First-principles data

At the LDA level, InGaAlN3 (P3m1, No. 156) (remark: doubtful) shows an orientationally averaged effective hole mass (harmonic average) of 0.400 m_0.
At the HSE06@PBE level, Cd3Se2Te (Cmc21, No. 36) (-1% (010) biaxial strain) shows a calculated E_gap of 1.0 eV.
At the PBEsol level, Ag2ZnC4N4S4 (C2/c) (+1.5% uniaxial strain along [100]) shows an average volume per atom of 20 Å^3/atom. In experiments on unstrained Ag2ZnC4N4S4 (C2/c), the volume is 19.50 Å³/atom (178 K, diffraction).
According to PBEsol, MnCoNiAl (P4mm, No. 99) has a unit-cell parameter a of 2.887 angstrom, a c lattice constant of 5.563 angstrom, a calculated density of 7.149 g/cm^3, an average nearest-neighbor distance of 2.461 angstrom, a minimum first-shell distance around Mn of 2.447 angstrom and a longest Mn bond length in the first coordination shell of 2.887 angstrom.
According to PBE, Mn2Ir4HgGe (R-3m, No. 166) (-1.5% (0001) biaxial strain) has a (0001) out-of-plane strain of 1.493 %.
According to WC, InGaAlP3 (P3m1, No. 156) has an orientationally averaged effective hole mass (harmonic average) of 0.225 m_0.
According to MACE-MPA-0 (machine-learned potential), Mn3IrAl3Sn (P-6m2) (-0.8% biaxial strain in the (0001) plane) has an elastic strain energy of 1.201 meV/atom and a mean in-plane normal stress in the tension-positive convention of -1.688 GPa.
According to LDA, InGa2SbAs2 (P3m1, No. 156) (remark: doubtful) has a density of states within about 0.2 eV of the Fermi energy of 0.030 states/eV per atom.
According to PBEsol, GeSi7 (Cm) (at 0.5 GPa) (remark: without LO-TO splitting) has a maximum zone-center phonon frequency (no LO-TO splitting) of 504 1/cm.
At the PBE level, zinc-blende WC shows an average volume per atom of 13 Å^3/atom. Experiment gives WC (P-6m2) a volume of 10.38 Å³/atom (300 K, diffraction).
At the optB88-vdW level, IrSi2 (Fm-3m, No. 225) (uniaxial [001] strain of -2.4%) (remark: without LO-TO splitting) shows a maximum zone-center phonon frequency (no LO-TO splitting) of 308 1/cm.
According to PBEsol, NbZrO4 (P4/mmm, No. 123) (uniaxial [110] strain of +2.4%) has a density of states within about 0.2 eV of the Fermi energy of 0.709 states/eV per atom, an elastic strain energy of 7.682 meV/atom and a uniaxial tensile stress (negative in compression) of 10.01 GPa.
At the rigid-ion Morse (force field) level, Mg2SnGeO6 (R3, No. 146) (-0.5% (0001) biaxial strain) shows an elastic strain energy of 0.677 meV/atom and a mean in-plane normal stress in the tension-positive convention of -2.083 GPa.
According to LDA, HfTi5N6 (C2/m) (-0.8% biaxial strain in the (010) plane) has a density of states within about 0.4 eV of the Fermi energy of 0.390 states/eV per atom, an elastic strain energy of 2.553 meV/atom and a mean in-plane normal stress in the tension-positive convention of -5.275 GPa.
At the PBE+D3(BJ) level, Au2H2PCl (Pm, No. 6) (remark: doubtful) shows an orientationally averaged effective hole mass (harmonic average) of 0.209 m_0.
At the PBE level, Mo2PtNi (P2/m, No. 10) (remark: without LO-TO splitting) shows a maximum zone-center phonon frequency (no LO-TO splitting) of 229 1/cm.
At the PBE level, InPt2 (Fd-3m) shows a Poisson's ratio (Voigt–Reuss–Hill average) of 0.407, a polycrystalline longitudinal sound velocity of 3.532 km s⁻¹, a speed of sound (shear waves, polycrystal) of 1.399 km s⁻¹ and a Debye characteristic temperature from elastic data of 178.3 K.
At the PBE level, TaNbS5 (P1, No. 1) shows an orientationally averaged effective hole mass (harmonic average) of 1.772 m_0.
According to PBE, NiCu (P-6m2, No. 187) (remark: doubtful) has a density of states within about 0.2 eV of the Fermi energy of 0.832 states/eV per atom.
According to SCAN, cubic perovskite MgTiO3 has an E_form of -2.8 eV per atom. As measured, MgTiO3 (R-3) has a formation enthalpy of -1571.1 kJ/mol (298 K).
At the PET-OMat-S (machine-learned potential) level, Heusler Co2MnGa (Fm-3m) shows an average volume per atom of 12 Å^3/atom.
According to PBE, ScSnSe2I (I-4m2) has a lowest zone-center optical phonon frequency (negative if imaginary) of 27.02 1/cm.
According to optB86b-vdW, CoCu2 (Fm-3m) has a mean magnitude of the group velocity on the Fermi surface of 1.464 10⁵ m/s, a spin polarization near the Fermi level of -79.13 % and a maximum atom-resolved spin moment of 1.408 μB.
According to PBE+U, EuSmB4C8 (P4/mmm) has an average volume per atom of 10 Å^3/atom.